According to HSEsol, cubic GeTe [Fm-3m] has an ε_inf of 74.9. Experimentally, GeTe (R3m) has an electronic permittivity of 35 (2e+20 carriers per cm³).

At the r2SCAN+rVV10 level, TmIn3 [Pm-3m] shows a volume of 23.5 Å³ per atom. In the lab, it shows a volume of 23.53 Å³/atom (diffraction).

At the GGA-PBEsol level, Eu [Im-3m] shows a bulk modulus B0 of 16 GPa. In experiments on Eu (bcc, Im-3m), the bulk modulus is 8.3 GPa (300 K).

At the HSE level, CoBr₂ (cobalt(II) bromide) [#164] (cell and atomic positions from r²SCAN+U+rVV10) shows a calculated Eg^dir of 3.54 eV. When CoBr2 (P-3m1) is measured, the band gap is 3.0 eV (film, 1 layer, scanning tunnelling spectroscopy).